Computed values

At the GFN1-xTB (tight binding) level, GeSi3 (No. 160) (+1.5% biaxial strain in the (0001) plane) shows a mean atomic volume of 23.0 Å³ per atom.
At the DFT (PBE) level, ScAl3N4 (No. 221) shows a mean atomic volume of 9.4 Å³ per atom.
According to rev-vdW-DF2, BaCdAsF (No. 129) has a mean atomic volume of 23.9 Å³ per atom.
According to DFT (r2SCAN), SiGe5 (No. 119) has a mean atomic volume of 22.3 Å³ per atom.
According to MACE-MPA-0 (machine-learned potential), NiAs-type nickel sulphide (-1% biaxial strain in the (0001) plane) has a mean atomic volume of 13.3 Å³ per atom. Experiment gives unstrained NiS (P63/mmc) a volume of 13.71 Å³/atom (300 K, diffraction).
According to DFT (r2SCAN), PbGe (No. 216) has a mean atomic volume of 31.7 Å³ per atom.
According to rev-vdW-DF2, Sb2IrCoO6 (P4mm) has a mean atomic volume of 12.6 Å³ per atom.
At the DFT (PBE) level, Lu8Te (No. 189) (-3% uniaxial strain along [11-20]) shows a mean atomic volume of 28.3 Å³ per atom. Experimentally, unstrained Lu8Te (P-62m) has a volume of 28.74 Å³/atom (diffraction).
At the MACE-MPA-0+D3(BJ) (machine-learned potential) level, β-Si3N4 (P63/m) (+3% uniaxial strain along [11-20]) shows a mean atomic volume of 10.6 Å³ per atom. Measurements on unstrained Si3N4 (P63/m) find a volume of 10.39 Å³/atom (150 K, diffraction).
At the MACE-MPA-0 (machine-learned potential) level, RuCo2NiSi8 (R3m) (-2% uniaxial strain along [1-100]) shows a mean atomic volume of 13.6 Å³ per atom.
According to DFT (PBE), B2NP (No. 156) has a mean atomic volume of 8.9 Å³ per atom.
At the GFN1-xTB (tight binding) level, TiMo2PtS8 (No. 156) (+2% biaxial strain in the (0001) plane) (remark: doubtful: it relaxed to a cell whose proportions differ from the given one's by over 8%) shows a mean atomic volume of 17.9 Å³ per atom.
At the DFT (PBE) level, kieserite-type H2CoSeO5 shows a mean atomic volume of 11.1 Å³ per atom.
At the DFT (PBE) level, TiZrO4 (P-4m2) shows a mean atomic volume of 10.9 Å³ per atom.
At the MACE-MPA-0+D3(BJ) (machine-learned potential) level, Li2NiH4 (I4/mmm) shows a mean atomic volume of 7.8 Å³ per atom.
According to SevenNet-0 (machine-learned potential), theta-TaN (P-6m2) has a mean atomic volume of 10.9 Å³ per atom. In experiments on it, the volume is 10.78 Å³/atom (diffraction).